DFT results

Formula & Space group & System & Method & Remark & Result & experimental value \\
\hline
NiAs-type NbS & P63/mmc & - & PBEsol+DMFT & - & highest long-lived on-site d-electron moment in the paramagnetic (PM) phase 0.143 Bohr magnetons; largest equal-time local magnetic moment of any d shell 1.694 Bohr magnetons; ratio of the quasiparticle effective mass to the band mass 1.125 & - \\
ScAuIn₅ & P4/mmm & uniaxial strain ∥ [001]: -1% & r²SCAN & - & average Poisson strain 0.377 % & - \\
PtIr2Si2 & P-3m1 & - & PBEsol & - & bulk modulus B_0 234 GPa & - \\
MnPd₃Ag₄ & Immm & spin polarization neglected & optB88-vdW & doubtful: it includes the strain energy of another functional's geometry & energy relative to the FM-initialized state 2111 meV per Mn atom & - \\
Lu₃Co₂Zn & P4/mmm & - & PBEsol+SOC & - & magnetization M 0.09 μB/atom & - \\
SnHg₂Zn₃Se₆ & C2 & - & TM & doubtful: it includes the strain energy of another functional's geometry & heat of formation -0.32 eV per atom & - \\
Ru₂PtAl₃ & P4/mmm & - & r²SCAN & - & bulk modulus B_0 218 GPa & - \\
CoPd₂NiSi₄ & Pm & - & SevenNet-l3i5 (machine-learned potential) & - & heat of formation -0.50 eV per atom & - \\
MnPt9Au2 & P4/mmm & - & LDA & - & D(E) averaged from about 0.4 eV below to about 0.4 eV above E_F 1.015 states/eV per atom; spin polarisation of the electronic states near the Fermi level 10.26 %; largest on-site spin moment 3.443 Bohr magnetons & - \\
Cr₃Al₂B₂ & Cmmm & - & PET-OMat-S (machine-learned potential) & not the ground state & bulk modulus B_0 186 GPa & - \\
α-B & - & (11-20) in-plane biaxial strain of +2.4% & PBEsol & - & calculated minimum direct band gap 1.734 eV & B (amorphous): smallest direct gap = 2.08 eV (298 K, onset of direct absorption, tentative assignment, 0.37 um film, optical absorption) \\
Ir₇Ni & Fm-3m & - & LDA & - & D(E) averaged from about 0.2 eV below to about 0.2 eV above E_F 1.356 states/eV per atom; spin polarisation of the electronic states near the Fermi level 3.12 % & - \\
Cu₂SiSe₄ & I-42m & (110) in-plane biaxial strain of +1.6% & SevenNet-0 (machine-learned potential) & - & average volume per atom 23.2 Å3/atom & - \\
Au₂CuSnTe₄ & I-42m & - & PBEsol & - & heat of formation -0.06 eV per atom & - \\
TiCl3 & - & sheet & PBEsol & - & work function 5.12 eV & - \\
C₄H₁₀Cl₂N₆O₄Zn & P2₁/c & at a pressure of 2 GPa & MACE-MPA-0 (machine-learned potential) & - & average volume per atom 10.3 Å3/atom & C4H10Cl2N6O4Zn (P21/c) at ambient pressure: volume = 10.23 Å³/atom (diffraction) \\
Ba2SrLu4O9 & R32 & at 20 GPa & HSE06 & - & calculated minimum direct band gap 4.960 eV & - \\
CaFe2C2 & I4/mmm & at 6 GPa & PET-OMat-S (machine-learned potential) & - & average volume per atom 11.3 Å3/atom & - \\
Ca₂Au₄GaGe₃ & P-4m2 & +1% strain along the [001] axis, no transverse cell relaxation & LDA & - & calculated band gap E_g 0.00 eV & - \\
C₂H₃AuClN & P2₁/m & at a pressure of 2 GPa & evGW0@r2SCAN & - & calculated band gap E_g 5.29 eV & - \\
In₂Ga₃AlAs₆ & P1 & - & HSE06 & - & calculated band gap E_g 1.14 eV & - \\
LiTiRhGe & F-43m & - & PET-OMAD-S (machine-learned potential) & - & average volume per atom 13.4 Å3/atom & - \\
ZrAu5Ag2 & I4/mmm & on the lattice of ZrPd5Ag2 & LDA (VWN) & - & D(E) averaged from about 0.2 eV below to about 0.2 eV above E_F 0.358 states/eV per atom & - \\
Ti₄Ru₂Fe₄Ir₂Zn₃Ga & Fmm2 & at a pressure of 6 GPa & PBEsol+DMFT & - & highest long-lived on-site d-electron moment in the paramagnetic (PM) phase 1.384 Bohr magnetons; largest equal-time local magnetic moment of any d shell 2.107 Bohr magnetons; ratio of the quasiparticle effective mass to the band mass 1.957 & - \\
Nb₃Mo₂Rh & Cmmm & - & MACE-MPA-0 (machine-learned potential) & - & lowest Γ-point phonon frequency excluding acoustic modes (imaginary reported as negative) 109.6 cm^-1 & - \\
Ba₂LiAg₃Sn₄ & P-4m2 & - & PBEsol & - & calculated band gap E_g 0.00 eV & - \\
Sc₂Ti₂O₇ & Fd-3m & - & HSE06 & - & calculated minimum direct band gap 3.986 eV & - \\
Nb7C2N5 & Immm & +2% biaxial strain in the (010) plane, other dimensions held & r²SCAN & - & D(E) averaged from about 0.4 eV below to about 0.4 eV above E_F 0.424 states/eV per atom; elastic strain energy 18.02 meV atom⁻¹; direction-averaged in-plane stress σ_ip (positive for tension) 12.78 GPa & - \\
La₂FeIr₄Ge₃ & P-4m2 & - & HSE06 & not the ground state & D(E) averaged from about 0.2 eV below to about 0.2 eV above E_F 0.447 states/eV per atom; spin polarisation of the electronic states near the Fermi level -17.62 %; largest on-site spin moment 3.346 Bohr magnetons & - \\
C₈H₁₂N₄ & P-1 & at a pressure of 0.5 GPa & HSE06+D3(BJ) & - & lowest Γ-point phonon frequency excluding acoustic modes (imaginary reported as negative) 74.06 cm^-1 & - \\
CdScPS & R3m & - & PBEsol & - & elastic stiffness c13 51.94 GPa; elastic stiffness c33 94.51 GPa; elastic stiffness c44 8.92 GPa; Poisson's ratio (Voigt–Reuss–Hill average) 0.412; longitudinal sound velocity v_l (polycrystalline) 4.633 km/s; aggregate shear-wave velocity V_S 1.791 km/s & - \\
Sr₂NiF₆ & Cmce & - & SevenNet-0 (machine-learned potential) & - & lowest Γ-point phonon frequency excluding acoustic modes (imaginary reported as negative) -95.78 cm^-1 & - \\